Simulation summary

According to DFT-PBEsol, AlRhF$_6$ in R-3 (+3% [1-100] uniaxial strain) has a volume per atom of 11.5 A^3/atom.

According to revTPSS, In4AlSb5 in I-4m2 has a volume per atom of 33.9 A^3/atom.

Experiment gives Y2C (R-3m) a volume of 22.71 Å³/atom (diffraction). According to DFT-PBEsol, Y$_2$C (yttrium hypocarbide) in P6$_3$/mmc has a volume per atom of 22.6 A^3/atom.

At the HISS+SOC level, defect stannite zinc selenogallate in I-42m shows a volume per atom of 23.8 A^3/atom.

According to DFT (r2SCAN), Pd4S in P-421c has a volume per atom of 14.9 A^3/atom.

At the DFT-PBEsol level, Mg3ZnS4 in R3m shows a volume per atom of 21.6 A^3/atom.

According to AM05, CsMgAuTe$_2$ in Cmme has a volume per atom of 36.0 A^3/atom.

According to DFT (r2SCAN), Au2CaSnSe2Te2 in C2 (remark: doubtful: the cells may differ in a second way, such as a distortion that only some of them made, so their differences needn't come from the stated change) has a volume per atom of 31.8 A^3/atom.

According to OFR2, full-Heusler NbFe$_2$Al in Fm-3m (under biaxial strain of -1% in the (110) plane) has a volume per atom of 12.3 A^3/atom.

At the hybrid DFT (HSE06) level, Ga5NAs4 in Imm2 shows a volume per atom of 20.1 A^3/atom.

Measurements on Nb (Im-3m) find a volume of 18.07 Å³/atom (diffraction). At the PET-OMat-S (machine-learned potential) level, omega-columbium shows a volume per atom of 18.7 A^3/atom.

At the DFT (LDA) level, MoTi in Pm-3m shows a volume per atom of 14.8 A^3/atom.

At the WC level, MgSr$_2$Zn in Fm-3m shows a volume per atom of 30.6 A^3/atom.

At the SevenNet-l3i5 (machine-learned potential) level, LaLuO$_3$ (lanthanum lutetium oxide) in P-6m2 shows a volume per atom of 19.9 A^3/atom.

At the hybrid DFT (HSE06) level, Pt$_6$SnPb$_5$ in R32 shows a volume per atom of 21.7 A^3/atom.

At the DFT-PBEsol level, Nb$_2$Pd in C2/m shows a volume per atom of 16.4 A^3/atom.